crystal	space group	case	method	bulk modulus [GPa]	experimental value
TaV$_5$ intermetallic	P$\bar{3}$m1	-	PET-OMat-S (machine-learned potential)	166	-
LaCoIn$_2$Bi intermetallic	P4/mmm	-	DFT (r2SCAN)	67	-
rock salt PbSe	Fm$\bar{3}$m	-	DFT (LDA)	59	bulk modulus = 54.1 GPa
Ta6RhSb	Pm-3	1 + 1 superlattice	MACE-MPA-0 (machine-learned potential)	268	-
CoPb$_2$ intermetallic	I4/mcm	-	SevenNet-0 (machine-learned potential)	70	-
PtIn$_2$ intermetallic	Fm$\bar{3}$m	-	HSE12s	107	-
TiPdNiAl intermetallic	F$\bar{4}$3m	-	MACE-MPA-0 (machine-learned potential)	144	-
V$_3$Mo$_3$RhGa intermetallic	R3	1 + 1 superlattice	PET-OMat-S (machine-learned potential)	208	-
InCrFBrCl	Pmmm	1 + 1 superlattice	DFT-PBEsol	50	-
BaCaCu2AsSb	Pmma	1 + 1 superlattice	PET-OMat-S (machine-learned potential)	50	-
Cs$_2$Cd$_2$SbBi	P4mm	-	PET-OMat-S (machine-learned potential)	15	-
La$_2$PdPtGa$_2$N$_2$	P$\bar{4}$m2	1 + 1 superlattice	PET-OMat-S (machine-learned potential)	113	-